DFT (PBEsol) gives monoclinic Al$_{2}$As$_{4}$Ga$_{4}$PSb (C2, no. 5) (-1% biaxial strain in the (001) plane) a volume of 23.0 Å³ per atom. MACE-MPA-0 (machine-learned potential) predicts that tetragonal Co$_{2}$GePdSi$_{2}$ (P4mm, no. 99) (at 4 GPa) has a volume of 12.5 Å³ per atom. MACE-MPA-0 (machine-learned potential) gives rhombohedral InN$_{7}$Sc$_{6}$ (R$\bar{3}$m, no. 166) (+3% biaxial strain in the (0001) plane) a volume of 12.3 Å³ per atom. SevenNet-l3i5 (machine-learned potential) predicts that monoclinic CrN$_{4}$Ta$_{3}$ (C2/m, no. 12) (at 10 GPa) has a volume of 10.1 Å³ per atom. PBE+D3(BJ) gives WMoSe2Te2 (P3m1) (at 0.5 GPa) a volume of 21.6 Å³ per atom. PET-MAD-S 1.6 (machine-learned potential) gives orthorhombic ordered W$_{0.25}$Mo$_{0.75}$N (Fmm2, no. 42) a volume of 10.1 Å³ per atom. PET-OMat-S+D3(BJ) (machine-learned potential) predicts that trigonal ordered GaTe$_{0.25}$Se$_{0.75}$ (P3m1, no. 156) (at 2 GPa) has a volume of 24.4 Å³ per atom. RPBE predicts that trigonal CdPb$_{2}$Te$_{3}$ (P$\bar{3}$m1, no. 164) has a volume of 34.7 Å³ per atom. DFT (PBEsol) predicts that ordered InGa₀.₅Al₀.₅S₃ (#187) has a volume of 20.7 Å³ per atom. CHGNet 0.3.0+D3(BJ) (machine-learned potential) predicts that trigonal ordered In$_{0.5}$Al$_{0.5}$P (P3m1, no. 156) has a volume of 22.3 Å³ per atom. PW91 gives InGaPAs (Pmm2) a volume of 25.0 Å³ per atom. PET-OMat-S+D3(BJ) (machine-learned potential) gives Si2GeO6 (C222) (+1.6% uniaxial strain along [100]) a volume of 14.8 Å³ per atom. PET-OMat-S (machine-learned potential) predicts that cubic perovskite BaO$_{3}$Ru (Pm$\bar{3}$m, no. 221) (at 6 GPa) has a volume of 12.8 Å³ per atom. When BaO3Ru (R-3m) at ambient pressure is measured, the volume is 13.78 Å³/atom (diffraction). DFT (PBEsol) predicts that Ga4As3P (P-43m) has a volume of 22.0 Å³ per atom. DFT (r2SCAN) gives CoAgRu2 (P6/mmm) (remark: doubtful) a volume of 17.1 Å³ per atom. DFT (PBE) predicts that vacancy-ordered double perovskite Cs$_{2}$I$_{6}$Sn (-1% biaxial strain in the (110) plane) has a volume of 47.9 Å³ per atom. Experiment gives unstrained Cs2I6Sn (Fm-3m) a volume of 43.67 Å³/atom (293 K, diffraction). DFT (PBE) predicts that GeSiO4 (C2221) has a volume of 16.0 Å³ per atom. SevenNet-l3i5 (machine-learned potential) predicts that orthorhombic LiMn$_{2}$NaS$_{4}$ (Pmm2, no. 25) (+1% biaxial strain in the (001) plane) (remark: not the ground state) has a volume of 18.0 Å³ per atom. DFT (PBEsol) gives CPb3 (Pm) a volume of 28.5 Å³ per atom. SCAN gives cubic B$_{6}$Sr (Pm$\bar{3}$m, no. 221) a volume of 10.4 Å³ per atom. rigid-ion Morse (force field) predicts that orthorhombic GeO$_{2}$ (Pccn, no. 56) has a volume of 16.9 Å³ per atom. In experiments on GeO2 (P42/mnm), the volume is 9.21 Å³/atom (diffraction). DFT (PBE) gives trigonal AgCuIrMo (P3m1, no. 156) a volume of 15.2 Å³ per atom. PET-OMat-S (machine-learned potential) gives trigonal ordered Cd$_{0.5}$Zn$_{0.5}$Te (P3m1, no. 156) a volume of 32.9 Å³ per atom. GFN1-xTB (tight binding) predicts that trigonal ordered InP$_{0.5}$As$_{0.5}$ (P3m1, no. 156) (+1% biaxial strain in the (0001) plane) has a volume of 27.6 Å³ per atom. PBE+U gives rhombohedral C$_{2}$Na$_{2}$NiO$_{6}$ (R$\bar{3}$, no. 148) a volume of 10.6 Å³ per atom. DFT (PBE) gives SrSnZr2O6 (P4/mmm) a volume of 14.5 Å³ per atom. DFT (PBE) gives orthorhombic MoO$_{9}$W$_{2}$ (Cmmm, no. 65) (+3.6% biaxial strain in the (001) plane) a volume of 16.4 Å³ per atom. CHGNet 0.3.0 (machine-learned potential) predicts that rutile MoO$_{2}$ has a volume of 12.2 Å³ per atom. Experiment gives MoO2 (P42/mnm) a volume of 11.02 Å³/atom (diffraction). DFT (PBE) gives orthorhombic O$_{4}$TiV (Cmmm, no. 65) (+3% biaxial strain in the (001) plane) a volume of 10.8 Å³ per atom. DFT (PBEsol) gives tetragonal Ba$_{2}$FeNbO$_{6}$ (P4/mmm, no. 123) (started as Amm2) a volume of 13.0 Å³ per atom. PBE+D4 predicts that Ga2AlSb3 (P3m1) (P3m1 order with 33% unlike pairs) (remark: doubtful: the cell isn't fully relaxed) has a volume of 29.1 Å³ per atom. DFT (PBEsol) gives hexagonal Gd2O3 (P-3m1) a volume of 13.9 Å³ per atom. When Gd2O3 (Ia-3) is measured, the volume is 15.70 Å³/atom (diffraction).